ordered WGe0.75Si1.25 (Cm, #8) was studied in DFT (r2SCAN), where its volume equals 14 A^3/atom.
CsCl-type TiRu (under uniaxial strain of +0.75% in the [111] direction) was studied in MACE-MPA-0 (machine-learned potential), where its volume equals 15 A^3/atom. When unstrained TiRu (Pm-3m) is measured, the volume is 14.47 Å³/atom (diffraction).
cesium silver gold selenide (CsAgAu2Se2) (C2/m, #12) (ordering with C2/m symmetry, 33% of pairs unlike) was studied in SevenNet-l3i5 (machine-learned potential), where its volume equals 36 A^3/atom.
Within r2SCANh+SOC, Sc3Y2Al2N7 (R3m) is found to have a volume of 11 A^3/atom.
Within rev-vdW-DF2, Sn2GeS6 (R-3, #148) (under an applied pressure of 1 GPa) is found to have a volume of 21 A^3/atom.
Within DFT-PBEsol, ZrTaV4 (I-4m2) is found to have a volume of 15 A^3/atom.
intermetallic HfWMn4 (F-43m, #216) was studied in SevenNet-l3i5 (machine-learned potential), where its volume equals 13 A^3/atom.
Within PET-OMAD-S+D3(BJ) (machine-learned potential), ordered In0.25Ga0.75S (R3m, #160) (under an applied pressure of 4 GPa) is found to have a volume of 20 A^3/atom.
SrSbVO5 (P-1) (-3% biaxial strain in the (100) plane) was studied in DFT-PBEsol, where its volume equals 15 A^3/atom.
Within HISS+SOC, CsHg (P-1) is found to have a volume of 50 A^3/atom.
yttrium silver telluride (YAgTe2) (P-3m1, #164) was studied in PET-OMat-S+D3(BJ) (machine-learned potential), where its volume equals 27 A^3/atom.
In3Ga4Sb3As4 (R3m, #160) (under an applied pressure of 4.5 GPa) was studied in DFT-PBEsol, where its volume equals 26 A^3/atom.